DFT results

With SevenNet-0 (machine-learned potential), we obtain for Ge7Si in Cm (remark: without LO-TO splitting) a maximum zone-center phonon frequency (no LO-TO splitting) of 302 cm^-1.
With GGA-PBEsol, we obtain for Ti5NbN6 in P-3m1 a minimum optical phonon frequency ω_min at the Γ point (imaginary modes negative) of 118.1 cm^-1.
Calculations on TiMo2 intermetallic in Cmcm with SevenNet-0 (machine-learned potential) yield a formation energy per atom of -0.27 eV atom⁻¹.
Calculations on Cd3S2Te in P3m1 with GGA-PBEsol yield a formation energy per atom of -0.51 eV atom⁻¹.
Calculations on Ti2NbAl3 intermetallic in Cmmm with optB86b-vdW yield a formation energy per atom of -0.40 eV atom⁻¹.
With PET-OMAD-S (machine-learned potential), we obtain for NaCaBN2 in I-4m2 a C44 of 3.43 GPa and a Poisson's ratio νH in the Hill approximation of 0.404.
Calculations on VCsOBrCl3 in P1 (-1% biaxial strain parallel to (100)) with GGA-PBEsol (remark: doubtful) yield a mean high-frequency relative permittivity of 3.812 and a static refractive index n(0) averaged over directions of 1.952.
Calculations on HfNbC in R3m with SOGGA yield a V/N of 14.7 Å³ per atom.
With r2SCAN meta-GGA, we obtain for In2Al2As3Bi in R3m a density of states within about 0.2 eV of the Fermi energy of 0.083 states/eV per atom.
Calculations on Zr2AgCd intermetallic in P4/mmm with GGA-PBEsol (remark: without LO-TO splitting) yield a maximum zone-center phonon frequency (no LO-TO splitting) of 175 cm^-1.
With HSE06 hybrid DFT, we obtain for HfRuCoGa intermetallic in F-43m a B0 of 208 GPa.
Calculations on Sr2MgAlIn2 intermetallic in Cm with AM05 yield a V/N of 28.3 Å³ per atom.
With GGA-PBEsol, we obtain for Ta2SiGe3 in Cm (lattice parameters set to Mo2SiGe3 values) a dimensionless electron–phonon coupling λel-ph of 0.233 and a conduction-electron mean free path at room temperature of 16.42 nm.
With WC, we obtain for LuCu4In intermetallic in F-43m (+3.6% biaxial strain parallel to (001)) a computed E_gap of 0.00 eV.
Calculations on Ga4NP3 in Amm2 with DFT-LDA yield a V/N of 17.3 Å³ per atom.
Calculations on In3Sc2YTe4S2 in C2 with GGA-PBEsol yield a V/N of 27.8 Å³ per atom.
Calculations on Sn7S2SeTe4 in R3m with GGA-PBEsol yield a formation energy per atom of -0.35 eV atom⁻¹.
When unstrained Ca2CuO3 (Immm) is measured, the volume is 12.56 Å³/atom (diffraction). Calculations on Ca2CuO3 (calcium copper oxide) in Immm (-1% biaxial strain parallel to (100)) with GGA-PBEsol yield a V/N of 12.0 Å³ per atom.
In the lab, unstrained Cu (Fm-3m) shows a band gap of 0 eV (a metal, no gap). With HSE12, we obtain for Cu in Fm-3m (+1.5% biaxial strain in the (110) plane, other dimensions held) a computed E_gap of 0.00 eV.
Calculations on Hf3V2In in Cmmm with r²SCAN+rVV10 yield a formation energy per atom of -0.10 eV atom⁻¹.
Calculations on Sr2SnI6 (strontium tin iodide) in C2/m (+1.5% biaxial strain parallel to (001)) with r²SCAN+D3(BJ) (remark: without LO-TO splitting) yield a maximum zone-center phonon frequency (no LO-TO splitting) of 143 cm^-1.
In the lab, TiAl (phase not stated) shows a band gap of 0 eV (metallic, no gap). With r²SCAN+SOC, we obtain for TiAl intermetallic in Fd-3m a computed E_gap of 0.00 eV.
With GW (G₀W₀@HSE06), we obtain for AgCNSe in Pnnm a computed lowest direct bandgap of 3.722 eV.
Calculations on Mg4CdZnO6 in P-3m1 with r2SCAN meta-GGA yield an average electron effective mass of 0.45 m0.